Crystal & Space group & System & expt. & Theory & Remark & Result \\
\hline
SnGeSTe & #6 & - & - & PBEsol & - & lowest optical phonon at the zone centre (negative if imaginary) 54.31 cm⁻¹ \\
4H-Cu & P63/mmc & - & Cu (Fm-3m): volume = 11.81 Å³/atom (diffraction) & HSE06 & - & volume 12.0 Å³/atom \\
TiAl$_{2}$Si$_{2}$ & #164 & using the ScAl$_{2}$Si$_{2}$ cell parameters & - & LAK & - & density of states within about 0.2 eV of the Fermi level 0.470 states/eV per atom \\
Sc$_{3}$AsS$_{2}$ & #164 & - & - & HSE06 & - & calculated band gap 0.00 eV \\
K$_{2}$TaNbO$_{6}$ & #160 & - & - & PBEsol & - & lattice constant a 5.646 Å; lattice constant c 13.84 Å; density 5.841 g/cm³; mean distance to the nearest neighbour 2.108 Å \\
palladium dioxide (PdO$_{2}$) & #186 & +1% isotropic strain within the (0001) plane & - & r²SCAN+D3(BJ) & - & energy relative to the unstrained cell 2.555 meV/atom; mean in-plane stress, positive in tension 3.730 GPa \\
BeHgS$_{2}$ & #115 & - & - & PBEsol & - & mean electron effective mass 0.16 m_e \\
LaZnGa$_{2}$ & #123 & - & - & WC & - & calculated band gap 0.00 eV \\
Mg$_{2}$Cd$_{4}$S$_{3}$Se$_{3}$ & #8 & using the Mg$_{2}$Pb$_{4}$S$_{3}$Se$_{3}$ cell parameters & - & r2SCAN & - & lowest optical phonon at the zone centre (negative if imaginary) -43.00 cm⁻¹ \\
NiCo2GeSi2 & P4mm & - & - & r2SCAN & - & density of states within about 0.2 eV of the Fermi level 0.398 states/eV per atom; spin polarisation near the Fermi level -5.40 %; largest spin moment on one atom 0.929 μB \\
KLiGeF$_{6}$ & #149 & - & - & PBEsol & without LO-TO splitting & highest zone-center phonon frequency 586 cm-1 \\
MgCuPd$_{2}$ & #123 & using the MgPtPd$_{2}$ cell parameters & - & PBEsol & - & density of states within about 0.2 eV of the Fermi level 0.415 states/eV per atom; mean Fermi velocity 6.428 10⁵ m/s \\